[vdW-DF-cx] Sc2InB2N5 (Immm, No. 71): computed VBM–CBM gap = 0.0 eV
[AM05] Ti2CN (R-3m), +2.25% biaxial strain in the (0001) plane, other dimensions held: N(E) within ~0.2 eV of EF = 0.327 states/eV per atom, average electron speed at the Fermi level = 5.944 10⁵ m/s
[DFT-LDA] BiCuSO (P4/nmm, No. 129): electron effective mass = 0.24 mₑ
[DFT-LDA] ScAlSb2 (P3m1, No. 156): V/N = 31 Å3/atom
[PBE+D3(BJ)] HfZrCl6 (P312, No. 149), at 6 GPa: N(E) within ~0.2 eV of EF = 0.675 states/eV per atom
[DFT (PBEsol)] Fe9PtPd2 (P4/mmm, No. 123), +1% biaxial strain in the (001) plane, other dimensions held: net magnetic moment μ = 2.1 μB per atom
[DFT (PBEsol)] Ni2PAs (Amm2, No. 38), +1.5% uniaxial strain along [010]: length of lattice vector a = 4.892 Å, length of lattice vector b = 3.547 Å, unit cell dimension c = 18.08 Å, crystallographic density Dx = 7.091 g/cm^3, avg. NN distance rNN = 2.320 Å, shortest P–neighbor distance in the first coordination shell = 2.266 Å
[r2SCAN meta-GGA] SrTiO2 (R3m, No. 160): E_form = -2.4 eV/atom
[DFT-LDA] ZrTiTe4, 2D form, -1.5% biaxial strain in its plane: computed VBM–CBM gap = 0.0 eV
[r2SCAN meta-GGA] Ni (Fm-3m): V/N = 11 Å3/atom [experimental value: volume = 10.94 Å³/atom (293 K, diffraction)]
[DFT (PBEsol)] Y4InN5 (R-3m): V/N = 14 Å3/atom
[r2SCAN meta-GGA] H4MnO2Br2 (C2/m, No. 12) (remark: not the ground state): length of lattice vector a = 7.773 Å, length of lattice vector b = 8.879 Å, unit cell dimension c = 3.887 Å, crystallographic density Dx = 3.146 g/cm^3, avg. NN distance rNN = 1.411 Å, β (conventional cell) = 99.24 degrees [experimental value: density = 3.102 g/cm³ (CoCl2·2H2O type, monoclinic, 298 K, X-ray density)]
[DFT (PBEsol)] Fe5CoPtNi (P4/mmm, No. 123): E_form = 0.0 eV/atom
[DFT (PBE)] InAl5N5P (P3m1, No. 156): V/N = 13 Å3/atom
[WC] ScNbO4 (P-4m2, No. 115): computed VBM–CBM gap = 1.9 eV [experimental value: ScNbO4 (monoclinic wolframite-type, P2/c): band gap = 4.8 eV (powder, UV-vis diffuse reflectance)]
[DFT (PBEsol)] Cs4TiGeCl12 (R-3m, No. 166): single-crystal elastic constant C33 = 21.09 GPa, single-crystal elastic constant C44 = 5.51 GPa, Poisson's ratio (Voigt–Reuss–Hill average) = 0.273, aggregate compressional wave velocity VP = 2.409 km/s, transverse wave speed cT in a polycrystalline solid = 1.345 km/s, elastic Debye temperature θD = 144.3 K
[DFT-LDA] β-TaNO (P21/c, No. 14): lowest ω_opt(Γ) (< 0 if imaginary) = 135.6 cm-1
[DFT (PBE)] layered Cs3Sb2I9: crystallographic density Dx = 4.283 g/cm^3, avg. NN distance rNN = 3.267 Å, length of lattice vector a = 8.663 Å, unit cell dimension c = 10.64 Å, mean first-shell distance at the I site = 3.049 Å [experimental value: a = 8.42, c = 10.386 Å]
[DFT (PBE)] Sc2GeSiO7 (Cm, No. 8), +1.6% biaxial strain in the (001) plane: computed Eg^dir = 4.582 eV
[PET-OMat-S (machine-learned potential)] Fe2Ru2Ni (I4mm, No. 107): V/N = 13 Å3/atom
[DFT (PBEsol)] ScTl2GaSe4 (P2/m, No. 10): computed VBM–CBM gap = 0.0 eV
[DFT (PBEsol)] Ga2AlN3 (P63mc, No. 186), +3.38% shear strain between [0001] and [11-20]: lowest ω_opt(Γ) (< 0 if imaginary) = 79.24 cm-1, direction-averaged optical dielectric constant = 5.356, long-wavelength index of refraction (isotropic average) = 2.314
[DFT (PBE)] NdRh2As2 (P4/nmm, No. 129) (remark: doubtful): N(E) within ~0.2 eV of EF = 0.920 states/eV per atom, spin polarization near the Fermi level = 36.63 %
[MACE-MPA-0 (machine-learned potential)] TiHf2NbO8 (Cmmm, No. 65): bulk modulus K = 197 GPa
[PBE+U] Sr3Cr2MoO9 (P63/mmc, No. 194): largest local magnetic moment (spin contribution) = 2.830 μB
[WC] LaMn2Ag3 (P6/mmm), on the lattice of LaMn2Ni3: N(E) within ~0.2 eV of EF = 0.696 states/eV per atom, spin polarization near the Fermi level = -60.18 %, largest local magnetic moment (spin contribution) = 2.842 μB
[AM05] Rb2Cu3S4 (Fmmm): computed VBM–CBM gap = 0.0 eV
[DFT (PBEsol)] HfTiS4 (P-4m2, No. 115): length of lattice vector a = 4.252 Å, unit cell dimension c = 6.179 Å, crystallographic density Dx = 5.271 g/cm^3, avg. NN distance rNN = 2.458 Å
[DFT (PBEsol)] Cd3Hg3SeTe5 (Cm), +1% uniaxial strain along [100]: longest Cd–X distance (X = first-shell neighbor) = 2.832 Å, avg. transverse strain εT = -0.346 %
[DFT (PBE)] Ta2HfNbCo6Al2 (P3m1, No. 156): crystallographic density Dx = 10.63 g/cm^3, avg. NN distance rNN = 2.512 Å, length of lattice vector a = 4.944 Å, unit cell dimension c = 7.677 Å, ⟨d⟩ from the Al site to its 6 NNs = 2.418 Å
[DFT-LDA] Ge3SSe5, 2D form (remark: doubtful): work function Φ = 5.7 eV
[GFN1-xTB (tight binding)] InGa2As3 (I-4m2, No. 119): single-crystal elastic constant C44 = 26.96 GPa, Poisson's ratio (Voigt–Reuss–Hill average) = 0.332, empirically estimated Vickers hardness = 3.475 GPa, aggregate compressional wave velocity VP = 4.112 km/s, transverse wave speed cT in a polycrystalline solid = 2.064 km/s, elastic Debye temperature θD = 237.1 K